Calculated properties

crystal	symmetry	system	functional	remark	result	experiment
Sn2Te3S	Cm	(010)-plane biaxial strain: +3%, cell clamped out of plane	r2SCAN+D3(BJ)	-	calculated band-gap energy 0.00 eV	-
InGa2Al3Sb6	Pm	-	PBE0@PBE	-	calculated smallest valence-to-conduction band gap at the same k-point 1.953 eV	-
In3N2As	Imm2	+2% biaxial strain in the (001) plane	PBEsol	-	near-Fermi-level density of states (DOS, window half-width ≈ 0.2 eV) 0.078 states/eV per atom; total energy per atom referenced to zero strain 4.448 meV per atom; mean in-plane stress (negative in compression) 1.938 GPa	-
Li2TaNbO6	R3	-1.5% uniaxial strain along [11-20]	PBEsol	-	lattice parameter a 5.130 Å; lattice parameter c 13.85 Å; volumetric mass density 6.112 g cm⁻³; mean nearest-neighbour distance 1.922 Å; smallest first-neighbour distance of oxygen 1.888 Å; distance from O to its farthest first-shell neighbor 2.283 Å	-
wurtzite AlAs	P63mc	-	GFN1-xTB (tight binding)	without LO-TO splitting	highest-frequency Γ mode without LO–TO splitting 343 cm^-1	AlAs (zinc blende, F-43m): highest zone-centre phonon 363 cm⁻¹ (Raman)
InSrN	P42/mmc	on the lattice of LiSrN	PBE	-	near-Fermi-level density of states (DOS, window half-width ≈ 0.2 eV) 0.427 states/eV per atom; G_H 60.81 GPa; isotropic Young's modulus in the Voigt–Reuss–Hill (VRH) scheme 156.8 GPa; C11 299.1 GPa; C12 89.36 GPa; C13 82.27 GPa	-
Pd2GeSi	P21/m	(010) in-plane biaxial strain of +2.25%	PBEsol	-	calculated band-gap energy 0.00 eV	-
HfCo2GeSi4	Pm	-	SevenNet-0 (machine-learned potential)	without LO-TO splitting	highest-frequency Γ mode without LO–TO splitting 435 cm^-1	-
trigonal Se	-	(0001) in-plane biaxial strain of +1%	r2SCAN+D3(BJ)	-	atomic volume 27.0 Å^3/atom	unstrained Se (P3121): volume 27.26 Å³/atom (diffraction)
Li2PdO2	Immm	-2.25% [010] uniaxial strain	PBEsol	-	static dielectric constant 12.3	-
Li3NbS4	P-43m	(001) in-plane biaxial strain of +2.25%	PET-OMat-S (machine-learned potential)	-	total energy per atom referenced to zero strain 2.657 meV per atom; mean in-plane stress (negative in compression) 0.634 GPa	-
FeCoAu	Pmm2	-	SevenNet-l3i5 (machine-learned potential)	-	ΔE_f 0.13 eV atom⁻¹	-
Pb2TiMoO6	Fm-3m	in the Ba2TiMoO6 lattice	PBE	-	mean nearest-neighbour distance 2.188 Å; mean distance d_avg of the 12 nearest atoms from the Pb site 2.863 Å	-
MgGeN2	R3m	-	LDA	-	atomic volume 11.6 Å^3/atom	-
CuAlAsBr	R3m	-	PBE+D3(BJ)	-	near-Fermi-level density of states (DOS, window half-width ≈ 0.2 eV) 0.427 states/eV per atom; average electron speed at the Fermi level 5.980 10⁵ m/s	-
TiBiFe2O6	R3	-	SevenNet-l3i5 (machine-learned potential)	-	G_H 30.89 GPa; isotropic Young's modulus in the Voigt–Reuss–Hill (VRH) scheme 85.90 GPa; C11 224.7 GPa; C12 125.2 GPa; C13 89.50 GPa; C33 155.4 GPa	-